YTaO4 (space group I4_1/amd, #141) by r2SCAN+rVV10 => E_form -3.45 eV atom⁻¹; vs experiment: YTaO4 (M' monoclinic, P2/c): formation enthalpy -2067 kJ/mol (powder, 298 K, oxide melt solution calorimetry with literature oxide enthalpies)
orthorhombic CaZrO3 (space group Pnma, #62) by r2SCAN+rVV10 => E_form -3.66 eV atom⁻¹; vs experiment: formation enthalpy -1766.9 kJ/mol (perovskite, 298.15 K)
Bi2Ge3S6 (space group R3m, #160) by r2SCAN+rVV10 => E_form -0.24 eV atom⁻¹
Ga4GeAs2Te (space group I-42m) by r2SCAN+rVV10 => E_form -0.32 eV atom⁻¹
Y6CN2 (space group C2/m, #12) by r2SCAN+rVV10 => E_form -1.01 eV atom⁻¹
TaMoSe2S2 (space group P-6m2, #187) by optB86b-vdW => E_form -0.91 eV atom⁻¹
SrGeO3 (space group Pm-3m, #221) by r²SCAN => E_form -2.44 eV atom⁻¹
In3CrO6 (space group Ia-3, #206) by r²SCAN => E_form -1.96 eV atom⁻¹
A15 V3Pt (space group Pm-3n, #223) by r²SCAN => E_form -0.50 eV atom⁻¹
Re3Co (space group P6_3/mmc, #194) by r²SCAN => E_form -0.01 eV atom⁻¹
CoAs2O6 (space group P-31m, #162) by r²SCAN => E_form -1.31 eV atom⁻¹
Y4Ga4O11 (space group P1, #1) by r²SCAN => E_form -2.85 eV atom⁻¹
TaFeB (space group P-62m, #189) by r²SCAN => E_form -0.57 eV atom⁻¹
1T-TiTe2 (space group P-3m1, #164) by vdW-DF3-opt2 => E_form -0.71 eV atom⁻¹; vs experiment: formation enthalpy -50.9 kcal/mol
Zr3B4 (space group Immm, #71) by r²SCAN => E_form -0.88 eV atom⁻¹
La2Bi4O9 (space group C2, #5) by r2SCANh => E_form -2.06 eV atom⁻¹
Li3Zn3ScTi5O16 (space group P2_1, #4) by HSE06 => E_form -2.77 eV atom⁻¹
Sc7Ir2S2 (space group Imm2, #44) by r²SCAN => E_form -1.23 eV atom⁻¹
CsCu3O2 (space group P-3m1, #164) by r²SCAN => E_form -0.82 eV atom⁻¹
ilmenite-type TiSnO3 by r2SCAN+U+rVV10 => E_form -2.55 eV atom⁻¹
Zr3TiGe4O12 (space group Pm, #6) by HSE06 => E_form -2.44 eV atom⁻¹
AsHS2 (space group Cc) by r²SCAN => E_form -0.16 eV atom⁻¹
Nb3N2 (space group R-3c, #167) by r²SCAN => E_form -1.14 eV atom⁻¹
SrPdP (space group P6_3/mmc, #194) by r²SCAN => E_form -1.12 eV atom⁻¹